Calculated properties

Sr2YAuO6 (Fm-3m); r2SCAN; density ρ 6.574 g cm⁻³; avg. NN distance r$_{NN}$ 2.177 Å; cell length a 8.257 Å; mean distance d$_{avg}$ of the 12 nearest atoms from the Sr site 2.921 Å
CdY2Ag (P4/mmm), +2.4% biaxial strain in the (001) plane; optB86b-vdW; electronic density of states near the Fermi level (within about 0.2 eV) 0.946 states/eV per atom; avg. Fermi velocity v$_F$ 3.048 10⁵ m/s; mean in-plane stress σ$_∥$ (positive = tensile) 2.031 GPa
Ba3Sr3As4P2 (P-62m); PET-OMAD-S (machine-learned potential); single-crystal elastic constant C44 25.60 GPa; ν$_{VRH}$ 0.280; polycrystalline longitudinal sound velocity 3.832 km s⁻¹; polycrystalline shear wave velocity 2.118 km s⁻¹; Debye characteristic temperature from elastic data 222.6 K
Mg-Sc-Zn-Al compound Mg$_3$Sc$_3$Zn$_2$Al (P$\bar{6}$2m, No. 189); PBEsol (remark: without LO-TO splitting); maximum zone-center phonon frequency (no LO-TO splitting) 331 1/cm
Fe-Pt compound FePt (P4/nmm, No. 129); TM; volume 14 Å3/atom [observed: FePt (P4/mmm): volume = 13.80 Å³/atom (diffraction)]
B4 MgSe, (11$\bar{2}$0) plane strained biaxially by -0.75%; r2SCAN; calculated energy gap 3.4 eV [observed: unstrained MgSe (zinc blende, F-43m): band gap = 4.05 eV (300 K)]
Cd4S3Te (R3m); HSE06; calculated energy gap 0.7 eV
Al5N2P3 (Imm2); evGW0@r²SCAN; calculated lowest direct band-gap energy E$_{dir}$ 1.213 eV
NaBaScWO6 (F-43m); MACE-MPA-0 (machine-learned potential) (remark: without LO-TO splitting); maximum zone-center phonon frequency (no LO-TO splitting) 827 1/cm
Tl$_2$MgSeSTe$_2$ (P1, No. 1); r²SCAN+SOC; volume 33 Å3/atom
magnesium mercury oxide MgHg$_2$O$_3$ (P$\bar{3}$m1, No. 164); r2SCAN; calculated energy gap 0.0 eV
KNiF2Cl2 (P4/mmm); r2SCAN (remark: without LO-TO splitting); maximum zone-center phonon frequency (no LO-TO splitting) 494 1/cm
calcium silver arsenide Ca$_4$AgAs (P2/m, No. 10); r²SCAN+D3(BJ); ΔE$_f$ -0.5 eV/atom
La-Rh-Ni compound La$_2$Rh$_3$Ni (R$\bar{3}$m, No. 166); MACE-MPA-0 (machine-learned potential); bulk modulus B 122 GPa
ZrTaCN (R3m, No. 160); HSE06; electronic density of states near the Fermi level (within about 0.2 eV) 0.250 states/eV per atom; avg. Fermi velocity v$_F$ 8.706 10⁵ m/s
Hf-Ir-Cu-In compound HfIrCuIn (F$\bar{4}$3m, No. 216); PBEsol; ΔE$_f$ -0.4 eV/atom